| Crystal | Space group | Case | Functional | Remark | Calculated energy gap [eV] | observed |
|---|---|---|---|---|---|---|
| ordered In0.75Al0.25P | #8 | (010)-oriented surface, slab thickness = 6.2 Å | revPBE | - | 0.78 | In0.75Al0.25P (alloy, P63mc): band gap = 2.05 eV (nanostructure, 300 K, cathodoluminescence) |
| BeCdSn2P4 | #82 | (100)-oriented surface, slab thickness = 8.5 Å | DFT-PBE | - | 0.74 | - |
| ordered TlGaSe0.5Te1.5 | #28 | - | DFT-PBE | doubtful: the gap is so narrow that the bands may be crossed or inverted | 0.11 | - |
| SnCuO2 | #99 | isolated sheet, 3L | DFT-r2SCAN | - | 0.00 | - |
| GaAlNP | #160 | (11-20)-oriented surface, slab thickness = 5.3 Å | WC | - | 0.62 | - |
| MgCdHgTe3 | #44 | - | GLLB-SC | - | 1.30 | - |
| HfGeO4 | #22 | - | PBE0@PBE | - | 5.12 | - |
| monoclinic ZrO2 | - | (001)-oriented surface, slab thickness = 5.2 Å | HSE06@PBE | - | 5.90 | bulk ZrO2 (P21/c): band gap = 5.5 eV |
| LuInAl2O6 | #146 | - | AM05 | - | 2.68 | - |
| MgZn2S2Se | #22 | - | HSE06@PBE | - | 2.91 | - |
| ordered Mg0.5Cd0.5O | #6 | - | DFT-r2SCAN | - | 1.08 | - |
| SnSiO4 | I41/amd | (110) surface, 11.6 Å film | HSE06@PBE | - | 3.39 | - |
| BiSb3Te6 | - | isolated sheet | HSE06@PBE | - | 1.12 | - |
| WGeSi | #65 | (100)-oriented surface, slab thickness = 9.3 Å | DFT-r2SCAN | - | 0.00 | - |
| ordered PbZr0.5Ti0.5O3 | #38 | - | DFT-PBEsol | - | 2.20 | - |
| ordered Bi2S1.5Te1.5 | #8 | (010)-oriented surface, slab thickness = 4.2 Å | DFT (LDA) | - | 1.28 | bulk Bi2S1.5Te1.5 (alloy, R-3m): band gap = 0.2 eV (ARPES at 10-80 K) |